Q: What does revPBE+D3 give for Pr<sub>2</sub>Te<sub>4</sub>O<sub>11</sub> [No. 15] (remark: 4f levels left out)?
A: The calculated direct band gap is 3.44 eV.

Q: What does mTASK give for marcasite RuP<sub>2</sub> (r2SCAN-optimized structure)?
A: The calculated direct band gap is 1.30 eV.

Task: estimate the HSE06 hybrid DFT result for zinc blende AlN.
Answer: calculated direct band gap 5.58 eV
Experiment gives AlN (F-43m) a smallest direct gap of 5.93 eV (film, spectroscopic ellipsometry).

Task: estimate the LAK result for chalcopyrite ZnGeAs2 [I-42d].
Answer: calculated direct band gap 0.64 eV
When it is measured, the band gap is 1.15 eV (chalcopyrite, 300 K).

Task: estimate the r2SCAN0 result for Tl<sub>4</sub>CdI<sub>6</sub> [No. 128].
Answer: calculated direct band gap 3.69 eV
When it is measured, the band gap is 2.8 eV (direct).

Task: estimate the PBE0 result for K<sub>4</sub>Ge(P<sub>2</sub>S<sub>6</sub>)<sub>2</sub> [No. 15] (geometry: r2SCAN-rVV10).
Answer: calculated direct band gap 3.94 eV

Q: What does DD-r2SCANH with spin-orbit coupling give for CsSnI3 [Pnma] (on the r2SCAN+rVV10 structure) (remark: it relaxed far from the starting structure)?
A: The calculated direct band gap is 1.01 eV.

Task: estimate the an optimally tuned hybrid with spin-orbit coupling result for chalcopyrite AgAlS<sub>2</sub> (r2SCAN-optimized structure).
Answer: calculated direct band gap 3.83 eV
Experiment gives it a band gap of 3.13 eV (single crystal, room-temperature gap).

Q: What does PBEsol-1/2 give for 2H-MoSe<sub>2</sub> (geometry: r2SCAN-rVV10)?
A: The calculated direct band gap is 1.41 eV.
In the lab, it shows a smallest direct gap of 1.6 eV (2H).

Task: estimate the CAM-B3LYP result for roquesite (CuInS<sub>2</sub>) (r2SCAN-optimized structure).
Answer: calculated direct band gap 3.80 eV
In the lab, it shows a band gap of 1.53 eV (chalcopyrite).

Q: What does PBE0 give for low-BaSi<sub>2</sub>O<sub>5</sub>?
A: The calculated direct band gap is 7.51 eV.

Task: estimate the B3LYP result for FeGa<sub>3</sub> [No. 136].
Answer: calculated direct band gap 1.91 eV

Task: estimate the PBE0 result for corundum-type Co<sub>4</sub>Nb<sub>2</sub>O<sub>9</sub>.
Answer: calculated direct band gap 4.21 eV

Q: What does r2SCAN+D3 give for Pd(IO<sub>3</sub>)<sub>2</sub> [No. 61]?
A: The calculated direct band gap is 1.54 eV.

Task: estimate the r2SCAN0 result for T′-Nd2CuO4 [I4/mmm] (on the r2SCAN+U structure) (remark: 4f levels left out).
Answer: calculated direct band gap 4.22 eV

Task: estimate the PBE0 result for CuInTe<sub>2</sub> [No. 122].
Answer: calculated direct band gap 1.63 eV
As measured, CuInTe2 (I-42d) has a band gap of 0.95 eV (chalcopyrite, 298 K).

Task: estimate the r2SCANh result for Rb<sub>2</sub>AgVS<sub>4</sub> [No. 70].
Answer: calculated direct band gap 2.39 eV

Q: What does HSE06 hybrid DFT give for AgBiP<sub>2</sub>Se<sub>6</sub> [No. 148] (geometry: r2SCAN-rVV10)?
A: The calculated direct band gap is 2.06 eV.
In the lab, it shows a smallest direct gap of 1.67 eV (20 K, micro-thermoreflectance).

Task: estimate the r2SCAN+D4 result for MgGa<sub>2</sub>S<sub>4</sub> [No. 15].
Answer: calculated direct band gap 2.69 eV

Q: What does r2SCANh give for rock-salt RbI [Fm-3m] (on the r2SCAN+rVV10 structure)?
A: The calculated direct band gap is 5.09 eV.
As measured, it has a band gap of 6.1 eV (rocksalt).

Task: estimate the an optimally tuned hybrid with spin-orbit coupling result for 1T-PtS2 [P-3m1] (on the r2SCAN+rVV10 structure).
Answer: calculated direct band gap 1.46 eV

Task: estimate the B3LYP result for sodium beta-alumina (NaAl<sub>11</sub>O<sub>17</sub>).
Answer: calculated direct band gap 6.75 eV
When NaAl11O17 (P63/mmc) is measured, the band gap is 6.0 eV (β-alumina).

Q: What does HSE06 hybrid DFT give for Cs<sub>2</sub>AgBiBr<sub>6</sub> double perovskite?
A: The calculated direct band gap is 3.24 eV.
In experiments on Cs2AgBiBr6 (Fm-3m), the smallest direct gap is 2.5 eV (film, optical absorption).

Task: estimate the HSE06 with spin-orbit coupling result for zircon LuVO<sub>4</sub> (r2SCAN-optimized structure).
Answer: calculated direct band gap 4.48 eV
In the lab, it shows a band gap of 3.87 eV (luminescence excitation spectra).